Calculated properties

Compound	Space group	Theory	Formation enthalpy [eV/atom]	lab value
La1 Rb1 S4	P4/nbm, tetragonal	HSE06	-1.40	-
CuAu-ordered InGaSb₂	-	r²SCAN	-0.22	-
Ge1 Sc4 Se2	Cmcm, orthorhombic	r²SCAN	-1.32	-
Ca4 Se3	Pm-3m, cubic	r²SCAN+rVV10	-1.92	-
CuGa3As2Se2	P-4m2	r²SCAN+rVV10	-0.49	-
Na2ZnSiO4	Pc	r²SCANh	-2.37	-
IrN2	P21/c	r²SCAN	0.31	-
YMo2Fe5Co5	P-1	r²SCAN	0.01	-
CeGa2	P6/mmm	r²SCAN	-0.72	formation enthalpy -213.3 kJ/mol (high-temperature direct synthesis calorimetry)
tin(II) tungstate	Pnna, orthorhombic	r²SCAN+rVV10	-2.07	SnWO4 (phase not stated): formation enthalpy -1163 kJ/mol (298 K)
Ag1 As2 Ga3 Te2	P-4m2, tetragonal	r²SCAN+rVV10	-0.34	-
TiPd2	I4/mmm	r²SCAN	-0.65	-
LiBaAs	P-6m2	r²SCAN	-1.14	-
Er1 Sr1 Zn4	P6/mmm, hexagonal	r²SCAN	-0.38	-
Ce3 Ge1 Te2	C2/m, monoclinic	r²SCAN	-1.54	-
Ca1 La1 P2 Pt2	P-6m2, hexagonal	r²SCAN	-1.41	-